Computed values

r²SCAN gives Rb2NaZn2H5C4O14 (space group P2_1/c) an atomic volume of 11.1 Å^3/atom. In experiments on Rb2NaZn2H5C4O14 (P21/c), the volume is 11.19 Å³/atom (diffraction).

r2SCAN+rVV10 predicts that TeSe (space group P1) has an atomic volume of 30.2 Å^3/atom.